* Al5As2Sb3 in I-4m2, (100) surface, 8.5 Å film: LAK electron affinity χ 4.00 eV
* Sn3WS8 in R-3m, neutral S self-interstitial (S_i), 24-atom cell: DFT-PBE density of states N(E) averaged over approximately E_F ± 0.4 eV 0.294 states/eV per atom
* PtMoW2Te8 in Pm: PBE+D3(BJ) density of states N(E) averaged over approximately E_F ± 0.4 eV 0.487 states/eV per atom
* BeAu in P213, (001) surface plane, 7.0 Å film: PET-MAD-S 1.6 (machine-learned potential) surface energy γ 1.20 J/m²
* CrVO2Cl2 in Pmm2: rev-vdW-DF2 net magnetization 0.83 μ_B/atom
* Mg3CdO4 in Pm-3m: PBE+D3(BJ) Debye temperature from elastic constants 664.3 K
* β-Ga2O3 in C2/m, (100) surface plane, 11.9 Å film: HSE06@PBE electron affinity χ 4.42 eV [experiment: electron affinity 4 eV (single crystal, (100) face, photoemission spectroscopy)]
* In3P2As in I-4m2, (100) surface, 8.4 Å film: DFT-PBEsol electron affinity χ 4.01 eV
* fluorite-type Al2Cu in Fm-3m, neutral C interstitial, 24-atom cell, Al-rich: DFT (LDA) E_f 3.06 eV
* Mo3CrN4 in P-6m2, Mn substituting for Cr, 1 in 4: DFT-PBEsol (remark: doubtful) net magnetic moment of the simulation cell (spin only) 3.039 μ_B
* Mo4SeS3Te4, 2D slab: DFT-HSE06 (remark: doubtful: it includes the strain energy of another functional's geometry) mixing energy relative to isostructural MoSeTe and MoSTe sheets -1.629 meV per atom
* Bi2BrI5 in Cm: PBE+D3(BJ) (remark: without LO-TO splitting) maximum zone-center phonon frequency (no LO-TO splitting) 143 cm-1
* GaInAs2 in P3m1, neutral Ga-on-As antisite defect (GaAs) (next to 4 In), 32-atom cell, from the pure elements: MACE-MPA-0+D3(BJ) (machine-learned potential) E_f 1.19 eV
* SrCO3 in Pnma, (110) surface plane, 11.2 Å film: PBE0@PBE valence band maximum below the vacuum level 7.40 eV
* CaHgGeSe3 in P-6, In substituting for Ge, 1 in 6: DFT-PBEsol (remark: doubtful: it includes the strain energy of another functional's geometry) substitutional energy -0.57 eV
* Cd2PI in P3m1, (11-20) surface plane, 8.7 Å film: DFT-PBE (remark: doubtful: it includes the strain energy of another functional's geometry) surface energy γ 0.25 J/m²
* FeMg2ClBr5 in P3m1: PBE+rVV10L density of states N(E) averaged over approximately E_F ± 0.4 eV 0.289 states/eV per atom, spin polarization P close to the Fermi level -99.84 %, maximum atom-resolved spin moment 3.494 μ_B
* ZnMg3O4 in P4/mmm, (110) surface plane, 4.2 Å film: DFT-PBE valence band maximum below the vacuum level 4.71 eV
* CaB6 in Pm-3m, (110) surface plane, 8.8 Å film: DFT-PBEsol E_vac − E_F 5.13 eV [experiment: CaB6 (Pm-3m): work function 2.86 eV (thermionic emission)]
* AlIn2Sc2N5 in Imm2, (010) surface plane, 9.1 Å film: DFT-PBE theoretical band gap E_g 1.24 eV
* GaB4N3P2 in R3m: HSE03 theoretical widest DOS gap near the Fermi level E_F 0.667 eV, theoretical E_LUMO − E_HOMO 0.667 eV
* Cd3SSeTe in Imm2, (010) surface plane, 6.6 Å film: PW91 valence band maximum below the vacuum level 5.41 eV
* MoSTe in P-3m1, neutral Te vacancy defect (VTe), under -0.8% of biaxial strain in the (0001) plane (on the ordered crystal's own axes), 24-atom cell: DFT (LDA) maximum atom-resolved spin moment 0.000 μ_B
* ZnHg2Te3 in Cm, Al atom occupying a Zn lattice site (AlZn), 1 in 5: PET-OMAD-S (machine-learned potential) substitutional energy -0.04 eV
* In2PAs in R3m, (11-20) surface plane, 4.2 Å film: DFT-r2SCAN electron affinity χ 3.52 eV
* MoSiC2 in P3m1, neutral Mo vacancy defect (VMo) (site 2 of 2), 32-atom cell: DFT-r2SCAN density of states N(E) averaged over approximately E_F ± 0.4 eV 0.404 states/eV per atom
* Ge13Si in R3m, neutral Ge vacancy (site 2 of 13), 42-atom cell, Ge-rich: DFT (LDA) (remark: doubtful: it includes the strain energy of another functional's geometry) E_f 2.47 eV
* 4H-ZnS, neutral Zn vacancy defect (VZn) (site 2 of 2), 32-atom cell, Zn-rich: revPBE (remark: doubtful: it includes the strain energy of another functional's geometry) E_f 3.86 eV
* 2H-WS2 in P63/mmc, 2D slab, 1 layer: DFT (LDA) valence band maximum below the vacuum level 5.94 eV [experiment: WS2 (R3m): ionisation energy 5.74 eV (film, 1 layer)]
* Cd2SSe in P4/mmm, neutral S vacancy defect (VS), 32-atom cell, from the pure elements: PET-MAD-S 1.6 (machine-learned potential) E_f 1.94 eV
* Cu4Co, thin (100)-oriented layer, about 7 Å thick ({211} on the underlying cubic axes), with Ag for the outermost Cu: DFT-r2SCAN net magnetization 0.38 μ_B/atom
* Se in Pbam, substitutional Cl atom (ClSe), 1 in 32: DFT-PBE (remark: doubtful) density of states N(E) averaged over approximately E_F ± 0.4 eV 0.445 states/eV per atom